Computed values

AlB2-type TaB2 (space group P6/mmm) | r²SCAN | density of states within about 0.2 eV of the Fermi level 0.321 states/eV per atom | mean Fermi velocity 9.067 10⁵ m/s
Cu2 Ir1 Ni1 (space group C2/m, monoclinic) | PET-OMat-S (machine-learned potential) (remark: without LO-TO splitting) | top optical phonon 254 cm-1
KAlF4 (space group P4/mbm) | LDA | volume 12 Å³/atom; vs observed: volume = 13.06 Å³/atom (diffraction)
Cs2LiMnH6 (space group P-3m1) | LDA | shear modulus (Hill average) 11.69 GPa | Young's modulus (Hill average) 29.62 GPa | elastic constant C11 39.84 GPa | elastic constant C12 17.08 GPa | elastic constant C13 3.04 GPa | elastic constant C33 65.87 GPa
Co3 Cu1 Pt1 (space group R3m, rhombohedral) | EV93 | density of states within about 0.2 eV of the Fermi level 0.865 states/eV per atom | spin polarisation near the Fermi level -65.17 % | largest spin moment on one atom 1.838 μB
SrBiFeZrO6 (space group R3) | HSE (remark: not the ground state) | elastic constant C44 62.41 GPa | largest spin moment on one atom 4.194 μB | Poisson's ratio (Hill average) 0.274 | longitudinal speed of sound in a polycrystal 5.577 km/s | transverse speed of sound in a polycrystal 3.110 km/s | elastic Debye temperature 435.3 K
HfVTi3S10 (space group P3m1) | LDA | net moment 0.1 μB/atom
C2 Hf5 N4 Ti1 (space group C2/m, monoclinic), (001) biaxial strain, ε = +1.5% | PET-MAD-S 1.6 (machine-learned potential) | volume 12 Å³/atom